Computed values

Crystal  Space group  Case  Method  Remark  Result  measured
AuF₂ (gold difluoride)  Cmce  uniaxially strained by -1% along [001]  HSE06+D3(BJ)  -  computed band gap 0.0 eV  -
GaAl₅As₅Sb  P3m1  -  PBEsol  -  volume 24 Å³ per atom  -
AgPtAs  F4̄3m  -  PBEsol  -  energy of formation 0.0 eV per atom  -
SrCuO₆I  P312  uniaxially strained by +0.75% along [11̄00]  SevenNet-0+D3(BJ) (machine-learned potential)  -  lowest optical phonon at the zone centre (negative if imaginary) 109.3 cm⁻¹  -
HfO₂ (hafnia)  Pnma  -  r2SCAN  doubtful: two programs disagree under PBEsol  lattice constant a 10.52 Å  -
CuAlTe2  R3m  -  r²SCAN+D3(BJ)  -  density of states within about 0.2 eV of the Fermi level 0.054 states/eV per atom  -
Ge3S5Te  P31m  -  rVV10  -  shear modulus (Hill average) 16.34 GPa; Young's modulus (Hill average) 42.96 GPa; elastic constant C11 108.1 GPa; elastic constant C12 42.60 GPa; elastic constant C13 21.80 GPa; elastic constant C33 32.30 GPa  -
Sb4S4I3Cl  Cm  on the lattice of Sb4Se4I3Cl  GW (G0W0@r²SCAN)  -  computed smallest direct gap 1.804 eV  -
B₃AlP₃As  Amm2  at 4.5 gigapascals  HSE06  -  lowest optical phonon at the zone centre (negative if imaginary) 58.90 cm⁻¹  -
Pb₂Cd₂S₃Te  Pm  -  r²SCAN+SOC  -  energy of formation -0.5 eV per atom  -
V₃CuN  Pm3̄m  in the Co₃CuN lattice  LAK  -  density of states within about 0.2 eV of the Fermi level 0.866 states/eV per atom  -
Tl₃SbSe₃  R3m  -  PET-OMAD-S (machine-learned potential)  -  lowest optical phonon at the zone centre (negative if imaginary) 28.29 cm⁻¹  -
ZnInGaTe₄  I4̄  -  r2SCAN  -  energy of formation -0.5 eV per atom  -
V₉Ti₂Re  Cmmm  +2% equibiaxial strain in (010)  PET-OMat-S (machine-learned potential)  -  volume 14 Å³ per atom  -
WMo₂  P1̄  -3% equibiaxial strain in (010)  LDA  -  density of states within about 0.2 eV of the Fermi level 0.587 states/eV per atom  -
Li2Ba2BiAs  P-6m2  -  PBEsol  doubtful  mean electronic relative permittivity 11.29; lattice thermal conductivity along the c axis at 300 K 1.072 W/(m K); long-wavelength refractive index (mean over directions) 3.359  -
PbCd₃Se₄  I4̄2m  -  r2SCAN  -  volume 31 Å³ per atom  -
Re₂CoGa  F4̄3m  in the Mn₂CoGa lattice  SevenNet-l3i5 (machine-learned potential)  without LO-TO splitting  top optical phonon 228 cm⁻¹  -
cotunnite-type CaH2  Pnma  -  r2SCAN  -  volume 12 Å³ per atom  volume 12.23 Å³/atom (293 K, diffraction)
HgZn₄Se₃Te₂  R3m  -  Stillinger-Weber (force field)  without LO-TO splitting  top optical phonon 322 cm⁻¹  -
Sc₂Ru₂Al  Immm  +1.6% equibiaxial strain in (001)  PBEsol  -  density of states within about 0.2 eV of the Fermi level 0.645 states/eV per atom; energy relative to the unstrained cell 7.065 meV/atom; mean in-plane stress, positive in tension 4.099 GPa  -
CsBeBrCl2  Cc  -1.2% uniaxial strain along [100]  r2SCAN  -  volume 31 Å³ per atom  -
In₃AlPAs₃  R3m  uniaxially strained by +3% along [11̄00]  r2SCAN  -  lowest optical phonon at the zone centre (negative if imaginary) 38.33 cm⁻¹  -
Cs₂ZnSiTe₄  I4̄2m  -  PET-OMat-S (machine-learned potential)  -  shear modulus (Hill average) 7.90 GPa; Young's modulus (Hill average) 20.22 GPa; elastic constant C11 25.80 GPa; elastic constant C12 10.46 GPa; elastic constant C13 3.79 GPa; elastic constant C33 53.98 GPa  -